Relaxed structures from a DFT study of Ag on Sb's site in Sb2Se3 (Pnma)

They can include metastable forms and reference structures, such as a clean host or a free molecule. Learned potentials proposed many of the starting structures, and made any amorphous part.

A periodic cell (AgSb23Se36), relaxed in r2SCAN+rVV10:
60
Lattice="0 0 -11.609 0 -11.9659 0 -12.0115 0 0" pbc="T T T"
Se -10.387 -1.465 -11.302
Sb -4.261 -9.043 -11.226
Se -10.301 -8.523 -11.161
Sb -4.317 -5.073 -11.19
Sb -4.271 -1.048 -11.142
Se -10.596 -4.96 -10.86
Ag -10.813 -10.997 -10.681
Se -6.656 -9.045 -10.175
Se -6.674 -5.054 -10.086
Se -6.678 -1.1 -10.15
Sb -11.71 -7.017 -9.599
Sb -11.753 -2.917 -9.643
Se -3.466 -11.036 -9.391
Se -3.474 -7.05 -9.379
Se -3.469 -3.056 -9.364
Se -10.261 -10.725 -8.052
Se -9.529 -6.809 -7.962
Se -9.632 -2.797 -8.029
Sb -5.628 -10.986 -7.813
Sb -5.631 -7.01 -7.818
Sb -5.633 -3.056 -7.807
Se -0.183 -9.412 -7.528
Se -0.727 -4.883 -7.16
Se -0.846 -0.944 -7.103
Se -4.414 -9.017 -6.472
Se -4.476 -1.013 -6.454
Se -4.47 -5.042 -6.423
Sb -10.311 -4.75 -6.231
Sb -10.466 -0.833 -6.091
Sb -10.098 -8.608 -6.012
Sb -1.794 -2.87 -5.397
Se -7.549 -11.076 -5.242
Se -7.521 -7.128 -5.205
Sb -1.757 -6.911 -5.155
Se -7.533 -3.079 -5.204
Sb -1.805 -10.892 -5.133
Se -11.304 -6.881 -4.261
Se -11.389 -10.863 -4.167
Se -11.447 -2.896 -4.237
Sb -6.33 -9.097 -3.884
Sb -6.33 -1.092 -3.895
Sb -6.415 -5.036 -3.719
Se -2.492 -5.053 -3.484
Se -2.581 -0.852 -3.444
Se -2.531 -8.889 -3.346
Se -8.496 -9.055 -2.285
Se -8.64 -5.064 -2.283
Se -8.512 -1.061 -2.314
Sb -0.305 -0.945 -1.942
Sb -0.29 -8.878 -1.811
Sb -0.326 -4.932 -1.806
Se -5.307 -7.034 -1.562
Se -5.365 -3.107 -1.617
Se -5.33 -11.052 -1.515
Se -1.648 -2.954 -0.699
Sb -7.734 -11.057 -0.491
Sb -7.725 -7.084 -0.475
Se -1.547 -6.898 -0.472
Sb -7.777 -3.038 -0.512
Se -1.301 -10.899 -0.385

A periodic cell (AgSb23Se36, charge -2), relaxed in r2SCAN+rVV10 with forces of up to 0.16 eV/Å left:
60
Lattice="0 0 -11.609 0 -11.9659 0 -12.0115 0 0" pbc="T T T"
Sb -4.22 -8.944 -11.19
Se -10.299 -8.676 -11.219
Sb -4.298 -4.969 -11.245
Se -10.356 -1.402 -11.239
Sb -4.227 -0.967 -11.175
Se -10.505 -5.049 -10.974
Ag -11.151 -10.997 -10.318
Se -6.643 -8.963 -10.171
Se -6.644 -1.004 -10.166
Se -6.642 -4.975 -10.112
Sb -11.669 -7.064 -9.757
Sb -11.689 -3.029 -9.767
Se -3.499 -10.956 -9.371
Se -3.471 -6.971 -9.384
Se -3.459 -2.972 -9.387
Se -9.652 -11.022 -8.122
Se -9.567 -3.036 -8.071
Se -9.556 -7.018 -8.039
Sb -5.711 -10.935 -7.832
Sb -5.649 -6.924 -7.823
Sb -5.635 -2.971 -7.835
Se -0.703 -9.031 -7.257
Se -0.708 -5.012 -7.207
Se -0.712 -1.02 -7.23
Se -4.482 -8.948 -6.483
Se -4.458 -4.944 -6.461
Se -4.487 -0.935 -6.474
Sb -10.288 -0.99 -6.355
Sb -10.294 -9.107 -6.335
Sb -10.32 -5.052 -6.237
Sb -1.746 -7.067 -5.403
Sb -1.757 -2.956 -5.358
Sb -1.753 -11.001 -5.331
Se -7.507 -11.003 -5.203
Se -7.517 -7.027 -5.204
Se -7.512 -3.022 -5.21
Se -11.379 -11.005 -4.29
Se -11.409 -7.019 -4.282
Se -11.424 -3.035 -4.234
Sb -6.295 -8.996 -3.885
Sb -6.292 -1.048 -3.888
Sb -6.383 -5.017 -3.78
Se -2.557 -5.026 -3.553
Se -2.538 -9.031 -3.497
Se -2.534 -0.977 -3.483
Se -8.476 -8.978 -2.31
Se -8.599 -4.992 -2.305
Se -8.483 -1.001 -2.315
Sb -0.391 -5.011 -2.089
Sb -0.347 -8.987 -1.953
Sb -0.305 -1.038 -1.955
Se -5.326 -3.014 -1.571
Se -5.323 -10.965 -1.529
Se -5.316 -6.957 -1.548
Se -1.564 -7.012 -0.613
Se -1.556 -3.008 -0.645
Sb -7.708 -10.978 -0.494
Sb -7.767 -7.031 -0.483
Sb -7.768 -2.969 -0.51
Se -1.335 -10.994 -0.415

A periodic cell (AgSb23Se36, charge -2), relaxed in r2SCAN+rVV10 with forces of up to 0.17 eV/Å left:
60
Lattice="0 0 -11.609 0 -11.9659 0 -12.0115 0 0" pbc="T T T"
Se -10.323 -8.598 -11.204
Sb -4.286 -4.97 -11.181
Se -10.365 -1.417 -11.229
Sb -4.217 -8.952 -11.145
Sb -4.224 -0.975 -11.141
Se -10.532 -5.017 -10.901
Ag -10.84 -10.987 -10.383
Se -6.637 -8.963 -10.119
Se -6.637 -4.977 -10.056
Se -6.64 -1.002 -10.123
Sb -11.684 -7.03 -9.672
Sb -11.698 -2.992 -9.682
Se -3.493 -10.956 -9.326
Se -3.468 -6.97 -9.329
Se -3.466 -2.967 -9.333
Se -9.595 -10.971 -8.028
Se -9.56 -6.989 -7.986
Se -9.571 -2.984 -8.014
Sb -5.702 -10.927 -7.789
Sb -5.649 -6.924 -7.781
Sb -5.641 -2.968 -7.776
Se -0.697 -8.998 -7.197
Se -0.709 -4.973 -7.176
Se -0.7 -0.966 -7.187
Se -4.478 -8.945 -6.432
Se -4.463 -4.943 -6.411
Se -4.482 -0.935 -6.424
Sb -10.289 -9.054 -6.262
Sb -10.285 -0.94 -6.283
Sb -10.333 -5.003 -6.174
Sb -1.755 -10.951 -5.276
Sb -1.754 -7.029 -5.348
Sb -1.758 -2.903 -5.322
Se -7.52 -7.026 -5.152
Se -7.519 -3.015 -5.158
Se -7.489 -11 -5.136
Se -11.383 -10.966 -4.227
Se -11.413 -6.967 -4.233
Se -11.424 -3.001 -4.199
Sb -6.279 -8.989 -3.829
Sb -6.278 -1.045 -3.838
Sb -6.39 -5.015 -3.74
Se -2.545 -8.988 -3.455
Se -2.569 -4.976 -3.512
Se -2.543 -0.943 -3.444
Se -8.467 -8.974 -2.261
Se -8.601 -4.988 -2.254
Se -8.471 -0.996 -2.263
Sb -0.414 -4.97 -2.032
Sb -0.347 -8.943 -1.891
Sb -0.322 -0.99 -1.901
Se -5.309 -10.96 -1.483
Se -5.309 -6.951 -1.497
Se -5.32 -3.011 -1.509
Se -1.581 -6.97 -0.563
Se -1.574 -2.964 -0.591
Sb -7.758 -2.964 -0.455
Sb -7.706 -10.972 -0.444
Se -1.319 -10.949 -0.37
Sb -7.754 -7.016 -0.443

A periodic cell (AgSb23Se36, charge -4), relaxed in r2SCAN+rVV10 with forces of up to 0.11 eV/Å left:
60
Lattice="0 0 -11.609 0 -11.9659 0 -12.0115 0 0" pbc="T T T"
Sb -4.321 -0.937 -11.268
Sb -4.304 -8.987 -11.244
Sb -4.269 -4.937 -11.204
Se -10.385 -8.745 -11.127
Se -10.415 -1.266 -11.066
Se -10.491 -5.018 -10.999
Se -6.738 -8.99 -10.154
Se -6.725 -0.987 -10.162
Se -6.689 -4.971 -10.078
Ag -11.523 -10.927 -9.952
Sb -11.743 -6.964 -9.71
Sb -11.786 -3.097 -9.745
Se -3.552 -10.953 -9.419
Se -3.523 -6.99 -9.394
Se -3.516 -2.954 -9.403
Se -9.677 -10.979 -8.085
Se -9.576 -6.979 -8.048
Se -9.606 -3.05 -8.048
Sb -5.692 -6.922 -7.852
Sb -5.706 -2.96 -7.856
Sb -5.729 -10.922 -7.798
Se -0.721 -8.966 -7.231
Se -0.737 -1.024 -7.22
Se -0.73 -4.994 -7.132
Se -4.508 -8.948 -6.477
Se -4.51 -4.933 -6.47
Se -4.497 -0.939 -6.481
Sb -10.313 -9.065 -6.307
Sb -10.336 -0.958 -6.306
Sb -10.321 -5.003 -6.212
Sb -1.75 -7.049 -5.318
Sb -1.764 -2.91 -5.269
Se -7.501 -11.013 -5.163
Sb -1.794 -10.983 -5.201
Se -7.531 -7.047 -5.159
Se -7.546 -3.014 -5.184
Se -11.352 -10.973 -4.315
Se -11.415 -7.008 -4.207
Se -11.406 -3.004 -4.196
Sb -6.275 -9.02 -3.798
Sb -6.426 -5.027 -3.781
Sb -6.297 -1.044 -3.834
Se -2.589 -4.985 -3.477
Se -2.506 -9.031 -3.422
Se -2.453 -0.925 -3.382
Se -8.536 -8.998 -2.292
Se -8.634 -4.992 -2.271
Se -8.542 -1.005 -2.291
Sb -0.398 -4.989 -2.023
Sb -0.23 -9.008 -1.776
Sb -0.08 -0.925 -1.778
Se -5.377 -10.965 -1.549
Se -5.407 -6.962 -1.537
Se -5.39 -3.015 -1.522
Se -1.533 -2.976 -0.577
Sb -7.941 -10.986 -0.463
Se -1.563 -6.973 -0.544
Sb -7.853 -7.052 -0.438
Sb -7.85 -2.963 -0.432
Se -1.365 -10.988 -0.306

A periodic cell (AgSb23Se36, charge +2), relaxed in r2SCAN+rVV10 with forces of up to 0.12 eV/Å left:
60
Lattice="0 0 -11.609 0 -11.9659 0 -12.0115 0 0" pbc="T T T"
Sb -4.149 -8.957 -11.19
Sb -4.272 -4.979 -11.174
Sb -4.243 -1.001 -11.147
Se -10.412 -1.292 -11.019
Se -10.462 -8.676 -10.794
Se -10.579 -5.012 -10.79
Ag -11.516 -11.021 -10.481
Se -6.511 -9.001 -10.118
Se -6.652 -5.002 -10.088
Se -6.624 -1.022 -10.09
Sb -11.812 -2.966 -9.635
Se -3.415 -10.982 -9.358
Se -3.446 -6.981 -9.331
Sb -11.946 -6.874 -9.33
Se -3.459 -3.014 -9.331
Se -9.506 -10.129 -9.213
Se -9.601 -6.917 -7.953
Se -9.599 -2.982 -8.002
Sb -5.59 -10.948 -7.813
Sb -5.616 -6.967 -7.755
Sb -5.618 -2.997 -7.775
Se -0.725 -9.058 -7.329
Se -0.669 -4.956 -7.152
Se -0.718 -0.899 -7.231
Se -4.482 -8.972 -6.374
Se -4.47 -4.982 -6.354
Se -4.482 -0.983 -6.392
Sb -10.416 -8.903 -6.213
Sb -10.211 -4.956 -6.234
Sb -10.424 -1.156 -6.124
Sb -1.77 -6.983 -5.393
Sb -1.818 -11.02 -5.327
Sb -1.826 -2.955 -5.289
Se -7.627 -11.025 -5.223
Se -7.575 -7.023 -5.185
Se -7.567 -3.046 -5.17
Se -11.319 -7.113 -4.376
Se -11.337 -2.917 -4.336
Se -11.458 -10.963 -4.189
Sb -6.427 -9.046 -3.888
Sb -6.397 -1.02 -3.87
Sb -6.401 -5.031 -3.79
Se -2.566 -8.95 -3.479
Se -2.319 -5.015 -3.52
Se -2.532 -1.014 -3.445
Se -8.552 -9.005 -2.214
Sb -0.317 -9.032 -2.209
Se -8.566 -5.026 -2.181
Se -8.522 -1.002 -2.233
Sb -0.27 -1.086 -1.991
Sb -0.234 -5.025 -1.715
Se -5.267 -10.985 -1.515
Se -5.341 -7.004 -1.493
Se -5.353 -3.029 -1.49
Se -1.374 -11.036 -0.58
Se -1.551 -3.035 -0.586
Se -1.426 -7.018 -0.537
Sb -7.629 -10.998 -0.442
Sb -7.709 -7.027 -0.44
Sb -7.73 -2.987 -0.42

A periodic cell (AgSb47Se72, charge -2), relaxed in r2SCAN+rVV10:
120
Lattice="0 11.9659 11.609 0 11.9659 -11.609 -12.0115 0 11.609" pbc="T T T"
Se -0.662 10.973 -7.292
Se -0.663 14.946 -7.293
Sb -1.728 9.037 -5.433
Sb -1.715 12.963 -5.428
Sb -6.301 10.949 -3.826
Se -2.546 10.979 -3.571
Se -2.542 14.943 -3.57
Se -2.566 6.975 -3.543
Se -8.491 10.962 -2.28
Sb -0.392 7.025 -2.042
Sb -0.398 10.982 -2.025
Sb -0.394 14.929 -2.023
Sb -0.385 18.886 -2.037
Sb -0.294 3.022 -1.859
Se -5.351 8.969 -1.506
Se -5.365 12.963 -1.488
Se -5.351 16.96 -1.506
Se -1.55 5.011 -0.598
Se -1.536 8.998 -0.613
Se -1.543 12.96 -0.602
Se -1.534 16.915 -0.611
Se -1.545 20.906 -0.6
Sb -7.785 9.027 -0.45
Sb -7.747 12.963 -0.441
Sb -4.273 7.01 0.431
Sb -4.262 10.969 0.431
Sb -4.264 14.97 0.428
Sb -4.275 18.928 0.428
Se -10.385 10.674 0.452
Se -6.641 6.986 1.515
Se -6.667 10.975 1.465
Ag -11.437 12.97 1.544
Se -6.667 14.956 1.464
Se -3.508 12.966 2.25
Se -3.469 5.001 2.262
Se -3.49 8.995 2.257
Se -3.491 16.936 2.253
Se -3.468 20.931 2.26
Se -9.497 8.962 3.542
Se -9.609 12.963 3.472
Se -9.495 16.959 3.543
Sb -5.649 5.013 3.798
Sb -5.658 8.986 3.84
Sb -5.668 12.969 3.843
Sb -5.656 16.95 3.841
Sb -5.65 20.924 3.793
Se -0.665 7.004 4.377
Se -0.635 10.979 4.371
Se -0.634 14.942 4.369
Se -0.664 18.917 4.374
Se -4.471 3.001 5.164
Se -4.462 7.005 5.175
Sb -10.239 11.031 5.239
Se -4.47 10.985 5.193
Sb -10.241 14.894 5.244
Se -4.466 14.948 5.192
Se -4.463 18.926 5.175
Se -4.472 22.927 5.163
Sb -10.292 7.011 5.4
Sb -10.293 18.91 5.4
Sb -1.725 4.916 6.174
Sb -1.751 8.973 6.334
Sb -1.75 16.948 6.326
Se -7.522 4.991 6.449
Se -7.535 8.989 6.444
Se -7.532 12.964 6.449
Sb -1.752 12.959 6.399
Se -7.531 16.938 6.446
Se -7.521 20.932 6.449
Se -7.506 0.995 6.456
Se -11.409 8.977 7.339
Se -11.378 12.96 7.293
Se -11.406 16.946 7.335
Se -11.369 4.988 7.364
Sb -6.301 3.001 7.777
Sb -6.362 6.986 7.825
Sb -6.346 10.97 7.801
Sb -6.343 14.949 7.806
Sb -6.36 18.934 7.826
Se -2.558 6.975 8.069
Se -2.533 10.991 8.169
Se -2.535 14.931 8.165
Se -8.489 2.997 9.327
Se -8.548 6.997 9.353
Se -8.523 10.975 9.375
Se -8.522 14.951 9.376
Se -8.548 18.929 9.354
Sb -0.288 10.928 9.752
Se -5.361 8.972 10.132
Se -5.347 12.964 10.134
Se -5.361 16.956 10.136
Sb -7.788 4.928 11.159
Sb -7.749 8.957 11.175
Sb -7.735 12.962 11.174
Se -1.353 12.962 11.216
Sb -7.75 16.967 11.178
Se -10.382 3.292 12.055
Sb -4.229 10.974 12.082
Sb -4.229 14.964 12.084
Se -10.457 7.089 12.239
Se -10.457 18.838 12.238
Se -10.462 10.993 12.274
Se -10.458 14.929 12.277
Se -6.642 6.978 13.121
Se -6.62 10.966 13.124
Se -6.622 14.965 13.124
Sb -11.63 5.037 13.463
Sb -11.632 20.893 13.464
Sb -11.644 9.023 13.625
Sb -11.642 16.905 13.622
Sb -11.643 12.964 13.66
Se -3.469 12.964 13.887
Se -9.497 8.973 15.222
Se -9.483 12.958 15.231
Se -9.498 16.95 15.223
Sb -5.661 12.967 15.419
Sb -10.284 10.965 17.04
Sb -10.284 14.954 17.042
Se -11.37 8.963 18.979
Se -11.348 12.962 18.985

A periodic cell (AgSb47Se72), relaxed in r2SCAN+rVV10:
120
Lattice="0 11.9659 11.609 0 11.9659 -11.609 -12.0115 0 11.609" pbc="T T T"
Se -0.694 14.852 -7.528
Se -0.602 10.931 -7.214
Sb -1.745 9.038 -5.396
Sb -1.757 13.019 -5.354
Sb -6.434 10.969 -3.795
Se -2.542 11.029 -3.567
Se -2.498 15.002 -3.57
Se -2.589 6.987 -3.527
Se -8.605 10.976 -2.188
Sb -0.4 7.023 -2.027
Sb -0.364 11.006 -2.02
Sb -0.34 14.97 -1.952
Sb -0.289 3.033 -1.851
Sb -0.252 18.955 -1.855
Se -5.407 8.98 -1.477
Se -5.388 12.964 -1.477
Se -5.381 16.961 -1.495
Se -1.559 9.037 -0.655
Se -1.592 5.009 -0.615
Se -1.549 13.02 -0.637
Se -1.527 16.962 -0.593
Se -1.423 20.949 -0.62
Sb -7.773 8.96 -0.398
Sb -7.766 12.951 -0.402
Sb -4.28 6.985 0.449
Sb -4.255 10.974 0.436
Sb -4.286 14.975 0.439
Sb -4.267 18.952 0.433
Se -6.661 6.985 1.504
Se -6.627 10.977 1.504
Se -10.486 11.595 1.501
Se -6.665 14.975 1.51
Ag -0.431 1.505 1.777
Se -3.475 8.98 2.249
Se -3.478 12.977 2.241
Se -3.491 16.968 2.249
Se -3.459 20.96 2.244
Se -3.492 5.006 2.258
Se -9.34 12.539 3.38
Se -9.516 17.007 3.448
Se -9.408 8.901 3.693
Sb -5.653 4.995 3.835
Sb -5.626 8.988 3.845
Sb -5.655 12.971 3.802
Sb -5.664 16.978 3.81
Sb -5.633 20.951 3.796
Se -0.653 7.043 4.318
Se -0.659 10.992 4.342
Se -0.67 14.962 4.345
Se -0.617 18.991 4.301
Sb -10.37 14.985 5.149
Se -4.476 2.995 5.18
Se -4.45 6.986 5.193
Se -4.457 10.991 5.18
Se -4.498 14.975 5.174
Se -4.484 18.959 5.183
Se -4.488 22.943 5.211
Sb -10.231 18.943 5.26
Sb -10.288 6.9 5.457
Sb -10.216 10.941 5.464
Sb -1.737 5.019 6.194
Sb -1.697 8.943 6.188
Sb -1.764 13.017 6.249
Se -7.562 1.013 6.447
Se -7.586 12.97 6.391
Sb -1.833 16.931 6.364
Se -7.577 16.971 6.42
Se -7.579 20.946 6.441
Se -7.523 4.991 6.451
Se -7.51 8.973 6.45
Se -11.27 16.825 7.058
Se -11.419 4.995 7.335
Se -11.363 13.008 7.251
Se -11.418 8.953 7.39
Sb -6.352 2.993 7.817
Sb -6.338 6.97 7.839
Sb -6.38 10.993 7.778
Sb -6.409 14.969 7.77
Sb -6.392 18.951 7.792
Se -2.393 6.901 8.036
Se -2.545 10.97 8.057
Se -2.543 14.972 8.101
Se -8.531 2.991 9.362
Se -8.533 6.99 9.353
Se -8.541 10.988 9.352
Se -8.554 14.96 9.37
Se -8.548 18.955 9.388
Sb -0.373 10.981 9.461
Se -5.358 8.991 10.09
Se -5.36 12.986 10.121
Se -5.387 16.949 10.114
Se -1.542 12.979 10.97
Sb -7.806 4.946 11.166
Sb -7.734 8.972 11.162
Sb -7.745 12.965 11.168
Sb -7.766 16.953 11.186
Sb -4.247 10.998 12.04
Se -10.499 3.22 12.115
Sb -4.273 14.976 12.05
Se -10.472 7.136 12.167
Se -10.479 11.047 12.213
Se -10.479 14.98 12.253
Se -10.493 18.98 12.314
Se -6.641 7.009 13.105
Se -6.624 10.979 13.097
Se -6.65 14.963 13.123
Sb -11.704 5.087 13.38
Sb -11.663 9.066 13.544
Sb -11.674 13.009 13.603
Sb -11.662 17 13.604
Se -3.479 12.966 13.864
Sb -11.603 21.067 13.921
Se -9.494 9.035 15.126
Se -9.503 12.988 15.173
Se -9.497 16.944 15.208
Sb -5.657 12.969 15.444
Sb -10.281 10.977 16.99
Sb -10.291 14.949 16.978
Se -11.357 8.985 18.925
Se -11.4 12.969 18.939

A periodic cell (AgSb47Se72, charge +2), relaxed in r2SCAN+rVV10:
120
Lattice="0 11.9659 11.609 0 11.9659 -11.609 -12.0115 0 11.609" pbc="T T T"
Se -0.572 11.043 -7.345
Se -0.632 14.951 -7.215
Sb -1.733 12.906 -5.427
Sb -1.79 8.912 -5.305
Sb -6.331 10.972 -3.857
Se -2.535 10.939 -3.561
Se -2.567 14.909 -3.56
Se -2.468 7.002 -3.548
Se -8.481 10.988 -2.254
Sb -0.239 3.194 -2.188
Sb -0.376 10.971 -1.985
Sb -0.394 14.925 -2.028
Sb -0.388 18.834 -1.981
Sb -0.298 7.075 -1.868
Se -5.339 8.98 -1.511
Se -5.397 16.906 -1.475
Se -5.365 12.951 -1.426
Se -1.469 5.08 -0.666
Se -1.557 9.008 -0.58
Se -1.55 12.928 -0.637
Se -1.575 16.862 -0.588
Se -1.473 20.909 -0.621
Sb -7.746 9.018 -0.427
Sb -7.762 12.93 -0.399
Se -0.829 1.661 -0.023
Sb -4.269 10.969 0.414
Sb -4.284 14.917 0.434
Sb -4.241 7.03 0.458
Sb -4.231 18.874 0.496
Se -10.354 10.748 0.562
Se -6.659 6.897 1.392
Se -6.638 10.928 1.507
Se -6.634 14.938 1.568
Se -3.48 4.951 2.236
Se -3.497 8.896 2.24
Se -3.381 12.937 2.209
Se -3.486 20.943 2.226
Se -3.493 16.994 2.251
Ag -11.3 12.438 2.444
Se -9.485 8.927 3.546
Se -9.57 16.89 3.511
Sb -5.649 4.949 3.813
Sb -5.521 12.943 3.807
Sb -5.65 20.947 3.825
Sb -5.661 8.936 3.884
Sb -5.663 16.943 3.88
Se -9.002 13.049 4.084
Se -0.664 18.89 4.321
Se -0.686 7.034 4.377
Se -0.654 10.937 4.377
Se -0.656 14.919 4.353
Se -4.471 2.946 5.142
Se -4.39 14.998 5.145
Se -4.453 22.949 5.125
Sb -10.216 6.938 5.243
Se -4.463 6.921 5.19
Se -4.402 10.866 5.173
Sb -10.25 18.893 5.21
Se -4.453 18.972 5.178
Sb -10.302 10.791 5.498
Sb -10.318 14.996 5.566
Se -7.573 12.962 6.093
Sb -1.684 16.997 6.128
Sb -1.787 4.914 6.263
Sb -1.737 12.954 6.336
Se -7.544 0.977 6.395
Se -7.561 4.905 6.406
Se -7.523 8.86 6.439
Sb -1.782 8.98 6.421
Se -7.506 17.043 6.402
Se -7.536 20.997 6.406
Se -11.363 8.946 7.249
Se -11.35 5.006 7.253
Se -11.383 12.934 7.325
Se -11.441 17.002 7.385
Sb -6.397 2.954 7.791
Sb -6.359 6.869 7.797
Sb -6.333 19.025 7.802
Sb -6.46 10.812 7.918
Sb -6.461 15.082 7.877
Se -2.587 6.949 8.123
Se -2.514 11.016 8.214
Se -2.492 14.909 8.156
Se -8.66 10.981 9.322
Se -8.652 14.924 9.292
Se -8.544 18.991 9.306
Se -8.549 2.936 9.39
Se -8.556 6.9 9.355
Sb -0.169 10.768 9.544
Se -5.477 9.051 9.882
Se -5.44 16.847 9.859
Se -5.404 12.955 10.053
Sb -7.811 8.947 11.115
Sb -7.781 17.014 11.071
Sb -7.767 4.969 11.191
Sb -7.754 12.984 11.162
Sb -4.265 10.964 12.043
Sb -4.242 14.92 12.055
Se -10.483 10.938 12.24
Se -10.466 14.88 12.231
Se -10.437 18.792 12.189
Se -10.54 6.943 12.293
Se -10.868 2.618 12.552
Se -6.669 7.028 13.006
Se -6.664 10.949 13.026
Se -6.644 14.958 13.036
Sb -11.61 20.865 13.403
Sb -11.678 16.865 13.535
Sb -11.699 8.982 13.615
Sb -11.683 12.915 13.574
Sb -11.855 4.967 13.651
Se -3.49 12.938 13.818
Se -9.482 8.955 15.132
Se -9.485 16.894 15.118
Se -9.5 12.928 15.16
Sb -5.693 12.953 15.407
Sb -10.255 11.011 16.934
Sb -10.269 14.974 16.989
Se -11.344 12.958 18.949
Se -11.396 9.002 19.166

A periodic cell (AgSb47Se72, charge -1, atomic moments summing to 0.7 μB), relaxed in r2SCAN+rVV10:
120
Lattice="0 11.9659 11.609 0 11.9659 -11.609 -12.0115 0 11.609" pbc="T T T"
Se -0.683 10.978 -7.34
Se -0.681 14.944 -7.336
Sb -1.736 9.04 -5.455
Sb -1.742 12.963 -5.436
Sb -6.316 10.955 -3.827
Se -2.553 7.005 -3.551
Se -2.551 10.98 -3.587
Se -2.544 14.944 -3.587
Se -8.5 10.961 -2.272
Sb -0.389 7.047 -2.03
Sb -0.4 10.995 -2.037
Sb -0.395 14.924 -2.034
Sb -0.383 18.871 -2.029
Sb -0.264 3.056 -1.904
Se -5.345 8.968 -1.507
Se -5.367 12.964 -1.495
Se -5.35 16.96 -1.504
Se -1.535 5.043 -0.615
Se -1.547 9.025 -0.624
Se -1.549 12.963 -0.621
Se -1.545 16.898 -0.621
Se -1.534 20.876 -0.619
Sb -7.752 9.009 -0.447
Sb -7.741 12.961 -0.445
Sb -4.266 7.004 0.432
Sb -4.263 10.972 0.433
Sb -4.266 14.967 0.433
Sb -4.269 18.937 0.43
Se -10.411 10.667 0.491
Se -6.639 6.987 1.508
Se -6.663 10.972 1.471
Ag -11.332 12.963 1.467
Se -6.665 14.958 1.471
Se -3.499 12.965 2.248
Se -3.491 16.939 2.25
Se -3.473 4.999 2.255
Se -3.486 8.995 2.252
Se -3.475 20.934 2.256
Se -9.599 12.961 3.408
Se -9.516 8.933 3.539
Se -9.51 16.993 3.538
Sb -5.65 5.009 3.805
Sb -5.65 8.989 3.84
Sb -5.655 12.969 3.84
Sb -5.651 16.947 3.838
Sb -5.655 20.926 3.803
Se -0.664 7.029 4.382
Se -0.637 10.983 4.385
Se -0.634 14.943 4.384
Se -0.667 18.895 4.381
Se -4.478 3.002 5.168
Se -4.46 7.003 5.177
Sb -10.278 11.016 5.212
Se -4.464 10.986 5.197
Sb -10.276 14.911 5.217
Se -4.462 14.946 5.195
Se -4.465 18.928 5.178
Se -4.482 22.928 5.166
Sb -10.284 7.009 5.399
Sb -10.28 18.918 5.397
Sb -1.731 4.921 6.155
Sb -1.742 8.965 6.335
Sb -1.746 16.957 6.333
Se -7.524 4.992 6.443
Se -7.542 8.985 6.432
Se -7.553 12.962 6.43
Sb -1.74 12.963 6.415
Se -7.537 16.94 6.433
Se -7.524 20.933 6.444
Se -7.513 0.996 6.451
Se -11.386 12.964 7.246
Se -11.393 9.008 7.273
Se -11.386 16.915 7.268
Se -11.37 4.999 7.375
Sb -6.314 2.998 7.777
Sb -6.359 6.989 7.809
Sb -6.363 10.974 7.787
Sb -6.359 14.945 7.79
Sb -6.358 18.931 7.809
Se -2.549 6.949 8.058
Se -2.525 11.002 8.195
Se -2.525 14.924 8.196
Se -8.497 2.997 9.337
Se -8.537 6.993 9.354
Se -8.53 10.972 9.368
Se -8.527 14.952 9.37
Se -8.537 18.933 9.355
Sb -0.266 10.896 9.7
Se -5.356 8.976 10.121
Se -5.346 12.965 10.116
Se -5.354 16.95 10.123
Sb -7.76 4.947 11.162
Sb -7.741 8.96 11.165
Sb -7.729 12.961 11.16
Se -1.248 12.964 11.225
Sb -7.741 16.962 11.166
Se -10.409 3.294 12.1
Sb -4.232 10.971 12.069
Sb -4.23 14.965 12.07
Se -10.458 7.091 12.24
Se -10.463 18.835 12.238
Se -10.46 11.006 12.266
Se -10.457 14.92 12.269
Se -6.641 6.977 13.115
Se -6.614 10.967 13.118
Se -6.614 14.963 13.115
Sb -11.664 5.074 13.487
Sb -11.668 20.852 13.488
Sb -11.644 9.042 13.621
Sb -11.642 16.886 13.622
Sb -11.646 12.965 13.654
Se -3.467 12.963 13.874
Se -9.495 8.992 15.214
Se -9.487 12.962 15.23
Se -9.498 16.933 15.217
Sb -5.655 12.968 15.405
Sb -10.276 10.97 17.033
Sb -10.275 14.957 17.037
Se -11.366 8.96 18.988
Se -11.343 12.963 19.01
